## AgMgGaTe3 [Cm]
r2SCAN+rVV10 results
density ρ: 5.16 g cm⁻³
E_hull (compound itself excluded from the hull): 30 meV atom⁻¹
cohesive energy (E_coh): 3.08 eV/atom

## HoPtSb(331) surface [F-43m]
DFT-r2SCAN results
remark: may be polar
specific surface energy: 1.43 J m-2

## NbW4 [R-3m]
DFT-r2SCAN results
ΔH_f: -0.05 eV/atom

## chalcopyrite zinc silicon arsenide
DD-r2SCANH with spin-orbit coupling results
calculated bandgap: 1.77 eV
lab value: band gap = 1.7 eV

## GaSiO3 [P43212]
r2SCAN+rVV10 results
volume: 15.0 Å³/atom

## Nb2Cr2C3 [R-3m], (0001) surface
DFT-r2SCAN results
remark: on (0001), next to Cr
r2SCAN H2O* dissociation barrier: 0.36 eV
H2O dissociation TS energy (r2SCAN): -0.036 eV
energy of dissociatively adsorbed H2O with adjacent fragments, using the r²SCAN functional: -2.53 eV

## SmFe4Co(21-31) surface [P-6m2]
DFT-r2SCAN results
specific surface energy: 2.03 J m-2

## Y3Cu2Al7 [R-3m]
DFT-r2SCAN results
surface energy of the most stable facet and termination: 1.35 J m-2

## Sr22Nb10O47 [P1]
DFT-r2SCAN results
remark: with most of the surface rearranged
flatness of the minimum-surface-energy crystal shape: 1.11

## ferroelectric orthorhombic zirconium dioxide, interstitial Be (Be_i)
r2SCAN, against HSE06's band edges results
depth of the donor charge transition level from the CBM: 0.66 eV
acceptor level above the VBM: 4.83 eV
depth of the defect's deepest level from the nearer band edge: 1.21 eV

## D022 NbPd3(111) surface [I4/mmm]
DFT-r2SCAN results
specific surface energy: 2.14 J m-2

## KLiZnO2 [C2/m]
the study of doping limits (r2SCAN, against HSE06's band edges) results
n-type dopability limit below the conduction-band minimum (CBM): 0.692 eV

## TlTa2S4 [Imm2]
r2SCAN+rVV10 results
volume: 22.3 Å³/atom

## Sb2AsS2 [C2/m]
an optimally tuned hybrid (PBE-based) results
SR exact-exchange weight from optimal tuning: 21.5 %
⟨r²⟩ − ⟨r⟩² of the Wannier function used for tuning: 5.92 Å²

## bcc Fe [Im-3m], (100) surface
DFT-r2SCAN results
N2 adsorption energy ΔE_ads in the molecular state from r2SCAN: -0.67 eV

## WN2 [Fd-3m], (111) surface
DFT-r2SCAN results
specific surface energy: 1.39 J m-2

## HoMgCd [P-62m], (30-31) surface
DFT-r2SCAN results
specific surface energy: 1.13 J m-2

## Zr2CdN [P6_3/mmc], ISPIN = 1
DFT-r2SCAN results
calculated bandgap: 0.00 eV

## orthorhombic dicalcium germanide(001) surface
the study of adsorption in HSE06+D4 (starting from r2SCAN+rVV10's structures) results
adsorption energy of sulfur from HSE06 with the D4 dispersion correction: -2.45 eV

## monocalcium aluminate (CaAl2O4) [P2_1]
DFT-r2SCAN results
shallow-donor binding energy in the hydrogenic effective-mass approximation: 128.5 meV
donor Bohr radius: 6.9 Å
static dielectric constant for point-charge screening: 8.6

## Y3Si4 [Immm], no spin
DFT-r2SCAN results
ΔH_f: -0.80 eV/atom

## LaNiB3O7(221) surface [Cmme]
r2SCAN+U+rVV10 results
ionisation energy: 6.21 eV

## Ba15SrCu8O24 [C2]
r2SCAN+U results
incompressibility: 92 GPa

## Hf2Ti3Ga4(10-2) surface [P2_1/c]
DFT-r2SCAN results
E_vac − E_F: 4.10 eV